First-principles data

| Compound | Space group | Functional | Result | measured |
|---|---|---|---|---|
| AgAsSe2 | R-3m | r2SCAN+D3 | unit cell dimension a 3.870 Å; length of lattice vector c 19.437 Å | a = 3.915, c = 20.376 Å (diffraction) |
| CeRu4P12 | Im-3 | revTPSS | unit cell dimension a 8.021 Å | a = 8.042 Å (polycrystal, X-ray diffraction) |
| half-Heusler HfCoSb | - | HSEsol | unit cell dimension a 5.959 Å | a = 6.038 Å |
| strontium hexaferrite (SrFe12O19) | - | PBE0 | unit cell dimension a 5.879 Å; length of lattice vector c 23.023 Å | a = 5.864, c = 23.03 Å (M-type hexagonal ferrite) |